Simulation summary

InGaSb2 in P3m1, (11-20) surface, 9.1 Å film | PBEsol | electron affinity: 3.9 eV
SnSSe in C2, Ti incorporated on the Sn sublattice (next to 2 S and 4 Se), substituted fraction x = 1/8 | r2SCAN | calculated widest gap near the Fermi level: 0.639 eV | calculated gap between filled and empty levels: 0.639 eV; vs lab value: SnSSe (alloy, P-3m1): band gap = 1.59 eV (nanostructure, diffuse reflectance)
Si3C in R3m, (11-20) surface, 6.6 Å film | PBEsol | mean distance to the nearest neighbour: 1.982 Å | distance between the film's outermost nuclei: 6.447 Å | shortest distance between two atoms: 1.827 Å
ordered NbW0.5Mo0.5S4 in Pmm2, Fe incorporated on the Mo sublattice, substituted fraction x = 1/4 | vdW-DF2 (remark: doubtful: it includes the strain energy of another functional's geometry) | substitution energy: 1.5 eV